First-principles data

| compound | space group | functional | result | observed |
|---|---|---|---|---|
| Li$_{2}$In$_{2}$SiSe$_{6}$ | Cc | r²SCAN | a 12.769 Å; b 7.459 Å; c 12.701 Å; unit-cell angle β 109.73 degrees | a = 12.621, b = 7.379, c = 12.58 Å (single crystal, 296 K, single-crystal diffraction, on the paper's own axes) |
| 1T-ZrS2 | P-3m1 | LAK | a 3.736 Å; c 6.006 Å | a = 3.69, c = 5.86 Å (CdI2 type (C6)) |
| Bi$_{2}$Ge$_{3}$O$_{9}$ | P6$_{3}$/m | BEEF-vdW | a 7.156 Å; c 10.203 Å | a = 7.006, c = 9.786 Å (diffraction) |
| rock salt CsH | Fm$\bar{3}$m | HSE06+D3 | a 6.206 Å | a = 6.39 Å (rock salt) |
| LuAg$_{2}$ | I4/mmm | PBE | a 3.676 Å; c 9.203 Å | a = 3.628, c = 9.113 Å (MoSi2 type) |
| B2 LuPd | - | BLYP | a 3.494 Å | a = 3.422 Å (diffraction) |
| cubic BaF$_{2}$ | - | BLYP | a 6.317 Å | a = 6.199 Å (fluorite) |
| Cr$_{3}$B$_{4}$ | Immm | revTPSS | a 2.923 Å; b 2.887 Å; c 12.948 Å | a = 2.949, b = 2.992 Å (powder, X-ray diffraction, on the paper's own axes) |
| La10OSe14 | I41/acd | PBE | a 16.003 Å; c 21.188 Å | a = 15.92, c = 21.065 Å (293 K, diffraction) |
| Ti2Ag | I4/mmm | HSE06+D3 | a 2.882 Å; c 11.594 Å | a = 2.95 Å (MoSi2 type (C11b)) |
| Na3As-type Na$_{3}$Sb | - | rVV10 | a 5.352 Å; c 9.502 Å | a = 5.355, c = 9.496 Å (Na3As type) |
| LaRh | Cmcm | optB86b-vdW | a 3.950 Å; b 11.215 Å; c 4.184 Å | - |
| SmCrO3 | Pnma | r2SCAN+D4 | a 5.511 Å; b 7.621 Å; c 5.333 Å | a = 3.812 Å (perovskite, cubic or pseudocubic perovskite cell, on the paper's own axes) |
| InNbO$_{4}$ | P2/c | LAK | a 4.901 Å; b 5.844 Å; c 5.185 Å; unit-cell angle β 90.96 degrees | a = 4.843, b = 5.771, c = 5.149 Å (powder X-ray diffraction at ambient conditions, on the paper's own axes) |
| scheelite-type PbWO$_{4}$ | I4$_{1}$/a | PBE0 | a 5.498 Å; c 12.105 Å | a = 5.456, c = 11.992 Å (1 K, diffraction) |
| Ba3Ho2P4S16 | Pbcn | optB86b-vdW | a 19.012 Å; b 10.210 Å; c 12.563 Å | a = 19.088, b = 10.248, c = 12.565 Å (293 K, diffraction, on the paper's own axes) |